compound; symmetry; case; method; remark; result; measured
B20 FeSi; -; -; DFT (PBE); -; net magnetic moment μ 0.00 μB per atom; FeSi (phase not stated): saturation moment per atom 0.1 μB (5 K, disordered alloy, per Fe atom, magnetisation measurements)
TlGaTe2; I4/mcm; -; vdW-DF-cx; -; cell volume per atom 29.8 Å3/atom; volume 30.48 Å³/atom (diffraction)
cubic GaMo4S8; -; -; SCAN; -; spin contribution to the Mo magnetic moment 0.17 μB; -
γ′-Ni3Al; -; r2SCAN-optimized structure; RPA; -; formation energy per atom -0.43 eV per atom; formation enthalpy -153 kJ/mol (298 K, Knudsen effusion mass spectrometry)
pyrophanite (MnTiO3); R-3; -; MS2; in its own antiferromagnetic order; net magnetic moment μ 0.00 μB per atom; -
rock-salt EuSe; Fm-3m; -; BEEF-vdW; the same as its TO mode, since it is a metal in this method; ν_LO(Γ) 120 cm-1; zone-centre LO phonon 182 cm⁻¹ (cubic, 300 K, IR measurement)
magnetoplumbite-type BaFe12O19; -; -; r2SCAN+U; -; formation energy per atom -1.81 eV per atom; -
zero-dimensional perovskite Cs4PbBr6; R-3c; -; SCAN; -; "length of lattice vector a 13.743 Å; lattice parameter c 17.355 Å"; a = 13.719, c = 17.308 Å (trigonal zero-dimensional halide, powder, 298 K, hexagonal setting, synchrotron XRD)
CdCl2-type NiCl2; R-3m; -; PBE+D3; D3 may have made this false; low-frequency dielectric constant 6.9; -
phase II CsNO3; -; -; PBE0; -; calculated smallest direct band-gap energy E_g,dir 6.36 eV; -
K6Yb3P5S20; C2/c; -; revPBE+D3; it relaxed far from the starting structure; cell volume per atom 26.9 Å3/atom; -
CaZn2N2; P-3m1; -; DFT (PBEsol); -; "length of lattice vector a 3.424 Å; lattice parameter c 5.942 Å"; a = 3.464, c = 6.01 Å (powder X-ray diffraction)
Cs2W3O9(TeO3); P63; -; r2SCAN+D4; -; formation energy per atom -2.21 eV per atom; -
tetragonal CeVO4; I4_1/amd; -; revPBE+D3; -; "single-crystal elastic constant C33 268 GPa; single-crystal elastic constant C44 38.8 GPa; single-crystal elastic constant C66 9.6 GPa"; -
BaAl4Se7; Pc; -; revPBE; -; formation energy per atom -1.07 eV per atom; -
NbAu2; P6/mmm; -; r2SCAN+rVV10, corrected for spin-orbit coupling; -; formation energy per atom -0.22 eV per atom; -
Be3Al2Si6O18; P6/mcc; -; optB88-vdW; -; "length of lattice vector a 9.286 Å; lattice parameter c 9.250 Å"; a = 9.21, c = 9.17 Å (beryl)
tetragonal Mn2Sb; P4/nmm; -; PBE+D3; -; net magnetic moment μ 0.46 μB per atom; saturation moment per atom 0.633 μB
Ca5(BO3)3F; Cm; r2SCAN-optimized structure; TASK; -; calculated smallest direct band-gap energy E_g,dir 6.79 eV; -
paratellurite (TeO2); -; -; r2SCAN+D3; -; cell volume per atom 14.7 Å3/atom; volume 14.66 Å³/atom (diffraction)
thenardite (Na2SO4); Fddd; -; r2SCANh; -; calculated smallest direct band-gap energy E_g,dir 6.94 eV; -
CuCd(SeO3)2; P2_1/c; -; revTPSS; -; "length of lattice vector a 7.524 Å; b lattice parameter 10.617 Å; lattice parameter c 7.268 Å; β 93.67 degrees"; -
Mo5Ge3; P6_3/mcm; -; AM05; -; spin contribution to the Mo magnetic moment 0.00 μB; -
B1 HoN; -; -; r2SCAN+rVV10; -; cell volume per atom 14.1 Å3/atom; volume 14.44 Å³/atom (diffraction)